Computed values

Within BEEF-vdW, Ca3 Rh1 Sr1 (Pm-3m, cubic) is found to have a cell volume per atom of 37.2 Å3/atom.
Within HSE06, Gd2Ni2Si5Ge (Amm2) is found to have a cell volume per atom of 16.2 Å3/atom.
Within r2SCAN+D3(BJ)-ATM, C2 Cl1 N1 O1 (P-1, triclinic) (at p = 6 GPa) is found to have a cell volume per atom of 13.0 Å3/atom.
Within HISS, CoInSi (P21/m) is found to have a cell volume per atom of 14.9 Å3/atom.
Cl4 Cu1 Ga1 (I-4, tetragonal) was studied in r2SCAN+D4+SOC (remark: doubtful: it relaxed to a cell whose proportions differ from the given one's by over 8%), where its cell volume per atom equals 24.0 Å3/atom. In experiments on Cl4 Cu1 Ga1 (P-42c), the volume is 24.90 Å³/atom (288 K, diffraction).
Al2 P1 Sb1 (P-4m2, tetragonal) (under biaxial strain of -2% in the (110) plane) was studied in MACE-MPA-0 (machine-learned potential), where its cell volume per atom equals 24.3 Å3/atom.
Heusler LaAg₂In was studied in LDA+U, where its cell volume per atom equals 21.7 Å3/atom. In experiments on LaAg2In (Fm-3m), the volume is 22.90 Å³/atom (diffraction).
MgGa2 (P6/mmm) was studied in r2SCAN, where its cell volume per atom equals 18.1 Å3/atom. Experiment gives MgGa2 (P63/mmc) a volume of 19.01 Å³/atom (diffraction).
Within PBEsol, hcp nickel is found to have a cell volume per atom of 10.4 Å3/atom. In experiments on Ni (Fm-3m), the volume is 10.94 Å³/atom (diffraction).
Within PBEsol, Cd3 Ga1 In2 P3 Se3 (Cm, monoclinic) is found to have a cell volume per atom of 25.6 Å3/atom.
Within PBEsol, Cd1 Ga4 O8 Zn1 (R3m, rhombohedral) is found to have a cell volume per atom of 10.9 Å3/atom.
Within r2SCAN, Cu2 Ga2 Sc1 Y1 (P-3m1, trigonal) (at p = 3 GPa) is found to have a cell volume per atom of 17.2 Å3/atom.
La2Au4Zn2GaSn (C222) was studied in HSE06, where its cell volume per atom equals 22.0 Å3/atom.
Within rVV10, L12 TiPd3 (Pm-3m) (+1% biaxial strain in the (001) plane) is found to have a cell volume per atom of 15.6 Å3/atom. In experiments on unstrained TiPd3 (Pm-3m), the volume is 13.94 Å³/atom (diffraction).
Within r2SCAN, PbHfO₃ (lead hafnate) (R3m, rhombohedral) is found to have a cell volume per atom of 14.4 Å3/atom. When PbHfO3 (Pbam) is measured, the volume is 14.10 Å³/atom (100 K, diffraction).
Within PBEsol, Br4 Cs4 Fr1 H1 (I4/m, tetragonal) (uniaxially strained by -1.5% along [100]) is found to have a cell volume per atom of 44.1 Å3/atom.
Within HSE06, Ag2 Al1 Ba1 S4 (I222, orthorhombic) is found to have a cell volume per atom of 23.0 Å3/atom.
Within HSE06, Ga4 Pt3 Y1 (P4/mmm, tetragonal) is found to have a cell volume per atom of 18.2 Å3/atom.
Ruddlesden-Popper Ba2SnO4 (I4/mmm) (-1% uniaxial strain along [110]) was studied in rigid-ion Morse (force field), where its cell volume per atom equals 16.3 Å3/atom. In experiments on unstrained Ba2SnO4 (I4/mmm), the volume is 16.17 Å³/atom (diffraction).
Ru3 V1 (P6₃/mmc, hexagonal) was studied in MACE-MPA-0 (machine-learned potential), where its cell volume per atom equals 13.9 Å3/atom.
Within r2SCAN+rVV10, Cl2 H1 La1 (R3m, rhombohedral) is found to have a cell volume per atom of 22.6 Å3/atom.
NbP₂ (niobium diphosphide) (C2/m, monoclinic) was studied in BLYP, where its cell volume per atom equals 17.2 Å3/atom.
Within PBEsol, CrB (chromium monoboride) (Cmcm, orthorhombic) is found to have a cell volume per atom of 8.1 Å3/atom. In the lab, CrB (Cmcm) shows a volume of 8.50 Å³/atom (diffraction).
Cu3 Pt2 (R-3m, rhombohedral) (under biaxial strain of +1.2% in the (0001) plane) was studied in r2SCAN+D3(BJ), where its cell volume per atom equals 13.2 Å3/atom.
C1 In1 Ti2 Y1 (P4/mmm, tetragonal) was studied in PET-OMat-S (machine-learned potential), where its cell volume per atom equals 18.0 Å3/atom.
Within revPBE0, Zn2Cd2SSeTe2 (Fmm2) is found to have a cell volume per atom of 28.5 Å3/atom.
O4 W2 Zn1 (Fd-3m, cubic) (under biaxial strain of -2.25% in the (111) plane) was studied in PBEsol, where its cell volume per atom equals 10.9 Å3/atom.
Al2 In2 P3 Sb1 (R3m, rhombohedral) (under biaxial strain of -1% in the (11-20) plane) was studied in r2SCAN, where its cell volume per atom equals 24.9 Å3/atom.
I6 K1 Rb3 Tl2 (C2, monoclinic) was studied in PBEsol, where its cell volume per atom equals 44.9 Å3/atom.
Within PBEsol, NaTaF₆ (sodium hexafluorotantalate) (Fm-3m, cubic) is found to have a cell volume per atom of 18.5 Å3/atom.
Within SCAN+rVV10, Rh2In3 (P-3m1) (-1.6% uniaxial strain along [0001]) is found to have a cell volume per atom of 18.7 Å3/atom.
Within PBEsol, Al1 Zn1 Zr2 (Pmmm, orthorhombic) is found to have a cell volume per atom of 18.3 Å3/atom.